When the (100) surface of Fe3Al4 (I4/mmm) (4.5 Å film) is calculated with HISS (remark: doubtful: the cells may be in different spin or electronic states, so their differences needn't come from the stated change), the magnetization M is 1.17 μ_B/atom. We ran HSE06 on a (10-10) slab of intermetallic CaCuIn (P-62m, #189) (t_film = 6.4 Å) and found that its calculated energy band gap is 0.00 eV. We ran r²SCAN+D3(BJ)-ATM on Mo2P3 (Amm2) and found that its calculated energy band gap is 0.00 eV. When a (100) slab of intermetallic La2Ru2Al (Immm, #71) (t_film = 4.0 Å) is calculated with HSE06, the calculated energy band gap is 0.00 eV. When a (110) film of MgLaNiAl (about 8 Å thick (on the ordered crystal's own axes), with Ga for the outermost Al) is calculated with PBEsol, the average DOS within approximately ±0.2 eV of the Fermi level is 0.716 states/eV per atom. We ran r²SCAN on a neutral Ta vacancy in TaNbSn (I4mm) (27-atom cell) and found that its average DOS within approximately ±0.4 eV of the Fermi level is 0.540 states/eV per atom. We ran r²SCAN on Ga2Al2N3P (R3m, #160) and found that its average DOS within approximately ±0.4 eV of the Fermi level is 0.078 states/eV per atom. We ran HISS on palladium on the nickel site (site 2 of 2) in α-nickel(II) molybdate (1 in every 4 substituted) and found that its calculated widest DOS gap near the Fermi level EF is 3.394 eV, its calculated HOMO-LUMO gap is 3.394 eV, its total spin moment per cell is 8 μB and its largest atomic spin magnetic moment is 1.770 μB. In experiments on undoped NiMoO4 (monoclinic alpha-NiMoO4, C2/m), the band gap is 2.35 eV (powder, UV-Vis absorption). When a neutral Rh vacancy (next to 3 Rh and 5 Zn) in Sr2Rh5Zn5 (Pmmm) (24-atom cell, from the pure elements) is calculated with HSE06 (remark: doubtful: it includes the strain energy of another functional's geometry), the ΔEf is 1.48 eV. We ran r²SCAN on the cobalt gallium germanide Co5Ga4Ge (P4/mmm, #123) and found that its calculated energy band gap is 0.00 eV. When germanium on the zinc site in chalcopyrite zinc silicon diarsenide (dopant: Ge, 6.25%) is calculated with WC, the calculated widest DOS gap near the Fermi level EF is 0.328 eV and the calculated HOMO-LUMO gap is 0.069 eV. Experiment gives undoped ZnSiAs2 (chalcopyrite, I-42d) a band gap of 1.7 eV (298 K). When a (110) slab of intermetallic Co3Cu4 (Imm2, #44) (t_film = 10.1 Å) is calculated with r²SCAN+rVV10, the work function is 4.92 eV. When Cu2GeS2Se (Imm2, #44) is calculated with PBEsol, the heat of formation is -0.33 eV/atom. We ran r²SCAN on the (10-11) surface of ScCo6Ge4Si2 (P6/mmm) (7.4 Å film) and found that its mean nearest-neighbour distance is 2.363 Å, its extent of the slab's atomic coordinates along the surface normal is 6.410 Å and its shortest nearest-neighbor distance is 2.249 Å. We ran optPBE-vdW on zinc on the iridium site (4-fold site) in magnesium iridium copper boride Mg2Ir5CuB2 (P4/mbm, #127) (1 in every 20 substituted) (remark: doubtful) and found that its average DOS within approximately ±0.4 eV of the Fermi level is 0.432 states/eV per atom. We ran PBEsol on iron on the nickel site (next to 4 Co, 4 Ir and 4 Ni) in intermetallic MoIrCo3Ni3 (P-4m2, #115) (1 in every 12 substituted) and found that its energy of substitution is -0.22 eV. When a (101) slab of barium zinc selenide BaZnSe2 (P42/m, #84) (t_film = 8.5 Å) is calculated with HSE06, the electron affinity (EA) is 2.89 eV. We ran PBEsol on intermetallic FeCoPtNi (I-4m2, #119) and found that its longitudinal wave velocity of the polycrystalline aggregate is 5.404 km s⁻¹, its polycrystalline transverse sound velocity is 2.866 km s⁻¹ and its Debye temperature derived from elastic moduli is 417.5 K. When a neutral H interstitial in TiIrAl3 (Pm-3m) (30-atom cell) is calculated with PBEsol, the average DOS within approximately ±0.4 eV of the Fermi level is 0.823 states/eV per atom, the spin polarization near the Fermi level is 26.19 %, the total spin moment per cell is 4.082 μB and the largest atomic spin magnetic moment is 0.412 μB. When phosphorus on the selenium site (site 2 of 3) in Cd6S2Se3Te (Cm, #8) (1 in every 9 substituted) is calculated with PET-OMat-S (machine-learned potential), the energy of substitution is 1.57 eV. We ran SevenNet-l3i5 (machine-learned potential) on LaIrRhSb2 (P4/nmm) (remark: without LO-TO splitting) and found that its highest optical phonon frequency at Γ is 191 1/cm. When a sheet of MgSn4ZnO6 (Cm) (2 layers) is calculated with MS0 (remark: doubtful), the VBM depth below vacuum is 4.93 eV. We ran PBEsol on a (11-20) slab of intermetallic CoCu2 (P-6m2, #187) (t_film = 7.4 Å) and found that its work function is 4.52 eV. When a (110) slab of Pb3Sn2S3Se2 (I4mm, #107) (t_film = 5.9 Å) is calculated with GAM, the electron affinity (EA) is 2.69 eV. We ran r²SCAN on CaGeTe2 (Pm, #6) and found that its lattice parameter a is 4.530 Å, its lattice constant b is 4.347 Å and its c lattice constant is 6.352 Å. When a (110) slab of intermetallic MgIr8 (I4/mmm, #139) (t_film = 11.5 Å) is calculated with SevenNet-0 (machine-learned potential), the surface energy σ is 2.71 J m⁻². When a neutral Co-on-Au antisite (next to 7 Al) in CoAu3Al6 (P3m1) (40-atom cell) is calculated with r²SCAN, the average DOS within approximately ±0.4 eV of the Fermi level is 0.214 states/eV per atom. When Hg substituting for Al in Rh2CuAl (P4/mmm) (1 in 8) is calculated with PBEsol, the energy of substitution is 3.13 eV. When a (100) slab of rubidium lithium oxide RbLiO (Pnma, #62) (t_film = 9.7 Å) is calculated with HSE06 (remark: doubtful: it includes the strain energy of another functional's geometry), the surface energy σ is 0.50 J m⁻². When neutral oxygen in an interstitial position in potassium zirconium fluoride KZrF5 (Immm, #71) (28-atom supercell, elemental reference states) is calculated with SevenNet-0 (machine-learned potential), the ΔEf is 2.18 eV. We ran r²SCAN on barium on the strontium site in strontium calcium tungsten oxide Sr2CaWO6 (P21/c, #14) (1 in every 8 substituted) and found that its lattice parameter a is 5.794 Å, its lattice constant b is 5.876 Å, its c lattice constant is 10.04 Å, its avg. dopant–NN distance (8 neighbors) is 2.789 Å and its relative change in volume per atom is 0.977 %. We ran HSE06 on the cadmium mercury telluride Cd4Hg3Te7 (C2, #5) and found that its lattice parameter a is 6.566 Å, its lattice constant b is 45.90 Å and its c lattice constant is 4.643 Å.